DFT results

rhombohedral potassium yttrium indium chloride (KYIn2Cl6) (space group R3)
functional: LDA
conduction-band effective mass: 0.91 m0

monoclinic ordered GaP0.4As0.4Sb0.2 (space group C2)
functional: PBEsol
E_f: -0.29 eV/atom

Ge2SeTe, sheet, +0.75% biaxial strain in its plane
functional: LDA
remark: doubtful
valence band maximum below the vacuum level: 4.44 eV

orthorhombic potassium lead iodide (K2PbI4) (space group Imma)
functional: PBEsol
cell volume per atom: 41.5 Å3/atom

tetragonal Pd2Pt3Ni2 intermetallic (space group I4mm)
functional: HISS
computed electronic band gap: 0.00 eV

C10H10O4Te2 (space group P-1), at 0.5 GPa
functional: evGW0@r²SCAN
computed direct gap Eg,dir: 5.053 eV

monoclinic Al2Ga4SbPAs4 (space group Cm)
functional: PBEsol
vL (polycrystal): 5.113 km/s
polycrystalline transverse sound velocity: 2.938 km/s
Debye temperature ΘD from the average sound velocity: 340.6 K

trigonal zinc hexafluorotitanate (space group P-31c)
functional: PBEsol
computed electronic band gap: 4.29 eV

monoclinic Cu3AgZn2Si2Te8 (space group C2), +1% equibiaxial strain in (010), other strain components zero
functional: PBEsol
strong optical absorption onset E_onset at 10 μm⁻¹: 1.158 eV
reflectance (589 nm): 32.80 %
RI at 589 nm: 3.475
k (589 nm): 0.811
RI at 193 nm: 1.408
k (193 nm): 2.213

tetragonal silver aluminum zirconium selenide (AgAlZrSe4) (space group I-4)
functional: SCAN
remark: doubtful: it includes the strain energy of another functional's geometry
E_f: -0.91 eV/atom

rhombohedral CdIn2SiO6 (space group R3), under uniaxial strain of +4.5% in the [0001] direction, other dimensions fixed
functional: GW (G₀W₀@r²SCAN)
computed direct gap Eg,dir: 2.509 eV

InAl3STe5 (space group Cm)
functional: r²SCAN+rVV10
orientationally averaged effective hole mass (harmonic average): 0.497 m0
VRH shear modulus G: 14.82 GPa
Young's modulus E in the Hill approximation: 36.71 GPa
Poisson's ratio νH in the Hill approximation: 0.238
vL (polycrystal): 3.004 km/s

SrCaMg4Al4N8 (space group P1)
functional: HSE06
largest Sr–ligand distance in the first coordination shell: 2.836 Å

monoclinic C16H6N4O4 (space group P21), external pressure of 6 GPa
functional: rVV10
computed electronic band gap: 1.02 eV

tetragonal neptunium iron silicide (NpFe2Si2) (space group I4/mmm), +4.5% equibiaxial strain in (001), other strain components zero
functional: MACE-MPA-0 (machine-learned potential)
frequency of the lowest Γ-point optical mode (negative values denote imaginary frequencies): 78.54 cm-1

monoclinic C2H12Ga2N2 (space group P21/c)
functional: DD-r²SCANH
computed electronic band gap: 7.84 eV

monoclinic Hf2W intermetallic (space group C2/m)
functional: PBEsol
cell volume per atom: 19.2 Å3/atom

cubic Ti3Cu intermetallic (space group Pm-3m), biaxially strained by +1% in the (110) plane
functional: EAM (force field)
cell volume per atom: 16.6 Å3/atom
measured: unstrained Ti3Cu (P4/mmm): volume = 15.53 Å³/atom (diffraction)

tetragonal beryllium mercury telluride (BeHg3Te4) (space group I-42m)
functional: r2SCAN
E_f: -0.25 eV/atom

tetragonal V5CrFe4 intermetallic (space group P4/mmm)
functional: rVV10
compression modulus: 215 GPa

CdGaPSe (space group R3m)
functional: PET-OMat-S (machine-learned potential)
VRH shear modulus G: 28.62 GPa
Young's modulus E in the Hill approximation: 73.36 GPa
elastic tensor component C11: 93.90 GPa
elastic tensor component C12: 32.28 GPa
elastic tensor component C13: 33.25 GPa
elastic tensor component C33: 123.0 GPa

rhombohedral potassium indium bromide (KInBr3) (space group R3)
functional: PBEsol
remark: without LO-TO splitting
top zone-centre optical mode: 156 cm-1

Pt4S (space group P-421c)
functional: r2SCAN
cell volume per atom: 15.3 Å3/atom

trigonal Cs2MoI3Br3 (space group P-3m1), +2% equibiaxial strain in (0001), other strain components zero
functional: HSEsol
magnetization M: 0.22 μ_B/atom